DFT results

Formula & Space group & Case & Method & Remark & Calculated band gap E_g [eV] & expt. \\
\hline
orthorhombic GeSe & - & - & r2SCAN & - & 0.8 & band gap = 1.2 eV (optical) \\
ZnCd3Te3Se & R3m, rhombohedral & - & HSE06 & - & 1.4 & - \\
VAlO4(100) & I-4m2, tetragonal & slab thickness = 3.7 Å & PBEsol+U & - & 3.0 & - \\
ZnPt3 & - & (111)-oriented film, thickness ≈ 9 Å, Ga substituted for the outermost Zn & r2SCAN & - & 0.0 & - \\
tetragonal BaO2 & I4/mmm & (110) surface, 16.0 Å film & HSE06@PBE & doubtful: the cell, or its vacuum, may be too small for this result & 3.7 & - \\
MgZnTe2 & R3m & (11-20) surface, 8.8 Å film & r2SCAN & - & 2.6 & - \\
Te & - & (100)-oriented film, ~11 Å thick & r2SCAN+D3(BJ)+SOC & - & 0.0 & - \\
Al2GaInO6(10-10) & P-3m1, trigonal & slab thickness = 8.2 Å & HSE06@PBE & - & 3.3 & - \\